PrAsTe (Pnma): theory against experiment

Volume
- calculated, HSE06: 27.57 Å³/atom
- calculated, PBE: 28.01 Å³/atom
- calculated, PET-OMat-S (machine-learned potential): 28.09 Å³/atom
- calculated, r2SCAN+rVV10: 27.57 Å³/atom
- calculated, r2SCAN: 27.97 Å³/atom
- calculated, PBEsol: 25.77 Å³/atom
- lab: 26.90 Å³/atom (153 K, diffraction)